Simulation summary

compound; space group; system; measured; theory; remark; result
RhAgCd4; I4/mmm; -; -; MACE-MPA-0 (machine-learned potential); without LO-TO splitting; top optical phonon 184 cm⁻¹
PbTiO3; P4mm; +3.6% biaxial strain in the (001) plane, other dimensions held; unstrained PbTiO3 (tetragonal, P4mm): highest zone-centre phonon = 794 cm⁻¹ (single crystal, A1(LO3) mode, Raman); LDA; without LO-TO splitting; top optical phonon 624 cm⁻¹
monoclinic sodium hydroxide; P2₁/m, #11; -; -; GGA-PBEsol; without LO-TO splitting; top optical phonon 3673 cm⁻¹
3C-silicon carbide; -; +1.5% biaxial strain in the (110) plane; -; Vashishta (force field); -; "energy relative to the unstrained cell 6.338 meV/atom; mean in-plane stress, positive in tension 6.412 GPa"
SnSi₂; P3m1, #156; on the lattice of GeSi2; -; GGA-PBEsol; -; "mean distance to the nearest neighbour 2.324 Å; mean distance from the Sn site to its 4 nearest neighbours 2.456 Å"
bismuth antimonide; R3m, #160; -; -; TPSS; -; volume 34 Å³ per atom
YLa₃O₆; P3m1, #156; -2% uniaxial strain along [1-100]; -; HSE06@PBE; -; computed band gap 5.8 eV
SnZrPb₂O₆; P4/mmm, #123; on the lattice of Ba2ZrSnO6; -; GGA-PBE; -; lowest optical phonon at the zone centre (negative if imaginary) -106.8 cm⁻¹
Ag₂Mg₃Te₄; P4̄3m, #215; -; -; PET-OMat-S (machine-learned potential); -; lowest optical phonon at the zone centre (negative if imaginary) 12.97 cm⁻¹
RuCoSi₂; P4mm, #99; -; -; PET-OMat-S (machine-learned potential); -; "shear modulus (Hill average) 75.28 GPa; Young's modulus (Hill average) 200.4 GPa; Poisson's ratio (Hill average) 0.331; longitudinal speed of sound in a polycrystal 6.415 km/s; transverse speed of sound in a polycrystal 3.225 km/s; elastic Debye temperature 465.2 K"
β-silicon nitride; -; +1.6% biaxial strain in the (0001) plane; unstrained Si3N4 (c (cubic), Fd-3m): band gap = 4.8 eV; HSE; -; computed smallest direct gap 6.115 eV
Ag2Mn2OF6; Fd-3m; -; -; r²SCAN; -; largest spin moment on one atom 4.260 μB
InAl₃P₄; Amm2, #38; +0.75% uniaxial strain along [100]; -; PET-OMat-S (machine-learned potential); -; "energy relative to the unstrained cell 0.417 meV/atom; uniaxial stress, positive in tension 0.801 GPa"
GeSnI₄; -; free-standing 2D crystal, +0.75% biaxial strain in its plane; -; PBE+D3(BJ); doubtful; hole mass (harmonic mean over directions) 1.150 m_e
BaSiSO₆; F4̄3m, #216; -; -; LDA; -; energy of formation -1.9 eV per atom
ZrBi₂PbO₆; R3, #146; R3 order with 80% unlike pairs; -; LDA; -; energy relative to the R3 order with 100% unlike pairs 4.400 meV/atom
Al₃Zr₃C₅; P6₃/mmc, #194; -; -; r²SCAN; -; volume 12 Å³ per atom
NaK₂Cl₃; I4/mmm, #139; -; -; PET-MAD-S 1.6 (machine-learned potential); -; volume 28 Å³ per atom
silver indium telluride; I4̄2d, #122; -; highest zone-centre phonon = 168 cm⁻¹ (far-infrared reflectivity); PET-OMat-S (machine-learned potential); without LO-TO splitting; top optical phonon 153 cm⁻¹
Al₈Te₂Se₅S; Pm, #6; +1.5% uniaxial strain along [100]; -; PBE+D3(BJ); -; mean electron mass 0.45 electron masses
Sn₂CoRu; P2₁, #4; -0.5% biaxial strain in the (010) plane; -; GGA-PBE; -; volume 17 Å³ per atom
Fe₂BiScO₆; R3, #146; -; -; r²SCAN; doubtful; hole mass (harmonic mean over directions) 1.501 m_e
SnAu₂Tl₂S₄; Ibam, #72; -; -; MACE-MPA-0 (machine-learned potential); -; volume 28 Å³ per atom
NiCoFe; Imm2, #44; on the lattice of FeCoPt; unstrained Fe0.3333Co0.3333Ni0.3333 (alloy, Fm-3m): saturation moment per atom = 1.7 μB (5 K, SQUID magnetometry); GGA-PBE; -; net moment 1.7 μB per atom
HfTi₂BaO₆; R32, #155; on the lattice of BaSc2HfO6; -; GGA-PBEsol; -; "mean distance to the nearest neighbour 2.038 Å; mean distance from the Ti site to its 6 nearest neighbours 2.096 Å"
SnHgPb₄Se₆; P3̄m1, #164; -; -; GGA-PBE; -; "density 7.859 g/cm³; mean distance to the nearest neighbour 3.037 Å; lattice constant a 4.333 Å; lattice constant c 21.08 Å; mean distance from the Se site to its 6 nearest neighbours 3.058 Å"
NbPb₂ScO₆; Pmm2, #25; -; -; GGA-PBE; doubtful; mean electron mass 0.97 electron masses
TiSeTe; -; free-standing 2D crystal; -; GGA-PBEsol; doubtful; work function 4.8 eV
Fe5B2P; I4/mcm; +4.5% biaxial strain in the (001) plane; unstrained Fe5B2P (tetragonal Cr5B3 type, I4/mcm): saturation moment per atom = 1 μB (ceramic, 5 K, SQUID magnetometry); LAK; -; net moment 1.5 μB per atom
Al₃Y₂BN₆; Cm, #8; -; -; r²SCAN; -; hole mass (harmonic mean over directions) 1.081 m_e
SnHfSr₂O₆; P4/m, #83; +1% biaxial strain in the (001) plane; -; MACE-MPA-0+D3(BJ) (machine-learned potential); -; volume 14 Å³ per atom
NbTaN₂; P6̄m2, #187; -; -; GGA-PBEsol; -; bulk modulus 348 GPa